wurtzite zinc monosulfide, P = 2.5 GPa by PBE → conduction-band effective mass 0.18 m_e; vs observed: ZnS (P63mc) at ambient pressure: electron mass 0.28 m_e (experimental value quoted from Madelung's 1992 compilation)
trilithium arsenide (P6₃/mmc) by PBEsol → conduction-band effective mass 0.28 m_e
anatase titanium(IV) oxide, (001) biaxial strain, ε = +1% by r2SCAN → conduction-band effective mass 0.62 m_e; vs observed: unstrained TiO2 (anatase, I41/amd): electron mass 1 m_e (smallest effective mass, slightly oxygen-deficient)
zinc-blende CdSe (F-43m) by PBEsol → conduction-band effective mass 0.05 m_e; vs observed: CdSe (F-43m): electron mass 0.119 m_e (film, doped, 10.5 nm, 4.2 K, cyclotron resonance)
rutile MgF2 (P42/mnm), -1% uniaxial strain along [001] by LAK → conduction-band effective mass 0.52 m_e
sodium indate (R3̄m), uniaxial strain ε = -0.5% along [0001] by mBJ → conduction-band effective mass 0.43 m_e
AlScN₂ (P4̄m2) by WC → conduction-band effective mass 0.62 m_e
CaF2 (Fm-3m) by PBE+D3(BJ) → conduction-band effective mass 0.56 m_e
NaPCO (R3m) by r2SCAN → conduction-band effective mass 1.42 m_e
zinc-blende InP (F-43m), -1.2% uniaxial strain along [110] by PBE+D3 → conduction-band effective mass 0.05 m_e; vs observed: unstrained InP (F-43m): electron mass 0.079 m_e (interband magnetooptic transitions)
K₃CsBr₄ (Pm3̄m) by PBEsol → conduction-band effective mass 0.38 m_e
rock-salt magnesium monosulfide (Fm3̄m) by PBEsol+D3 → conduction-band effective mass 0.34 m_e